First-principles data

HfTi2Ta3N6 in Pmm2, No. 25; LDA (remark: doubtful: it includes the strain energy of another functional's geometry); formation energy per atom -1.74 eV/atom
CdTiCl6, Hf_Ti in a sheet, substitution level 1/4; PBEsol; E_vac − E_CBM 5.72 eV
SnBiSbSe4 in R3m, sheet, 1 layer; rVV10; mean NN distance 2.938 Å; geometric thickness (center to center of the outermost atoms) 10.64 Å; length of lattice vector a 4.192 Å
wurtzite CdS(11-20) surface in P63mc, No. 186, 6.3 Å slab; PBE; surface formation energy 0.35 J/m2
LiGaS2 in P3m1, (11-20) surface, 15.2 Å film; PBE (remark: doubtful: it includes the strain energy of another functional's geometry); surface formation energy 0.18 J/m2
wurtzite ZnTe in P63mc; PBE; mean atomic volume 29.3 Å3/atom; vs experiment: volume = 27.59 Å³/atom (diffraction)
SiGe in Pmma, (001) surface, 11.2 Å film, hydrogen-capped; PET-OMAD-S (machine-learned potential); surface formation energy with respect to the bulk and H2 molecules 0.584 J/m2
BaNi2As2 in C2/m, No. 12; PBE; closest atom–atom distance 2.355 Å
W2Mo2SSe7 in P3m1, Nb substituting for W (site 2 of 2), 1 in 6; LDA (remark: doubtful); total spin moment ms of the cell 0.266 μB; largest on-site spin moment 0.062 μB
Hf6C5(110) surface in C2/m, No. 12, 14.1 Å slab; PBE; mean NN distance 2.204 Å; distance between the top and bottom atomic planes of the slab 13.06 Å; closest atom–atom distance 2.102 Å
BN in P-6m2, No. 187, free-standing 2D crystal, 3L; r2SCAN+rVV10; ionization potential 6.02 eV
BaSi2(11-20) surface in P6/mmm, No. 191, 4.1 Å slab; PBEsol; surface formation energy 0.69 J/m2
FeNi2O4 in Fd-3m, No. 227; PBE (remark: doubtful); mean atomic volume 9.5 Å3/atom
LiAg2Ge(110) surface in Fm-3m, No. 225, 9.1 Å slab; PBE; density of states N(E) averaged over approximately EF ± 0.2 eV 0.332 states/eV per atom
ordered Ge0.8125Si0.1875 in P3m1, No. 156, As_Ge (site 1 of 13), dopant: As, 2.56%; PBEsol; length of lattice vector a 3.987 Å; c-axis length 26.07 Å; average nearest-neighbor distance at the 4-coordinate dopant site 2.472 Å; ΔV/V (per-atom volumes) 0.358 %
ordered Hf0.5Zr0.5O2(010) surface in Pmmn, No. 59, 3.6 Å slab; PBE; E_vac − E_CBM 2.48 eV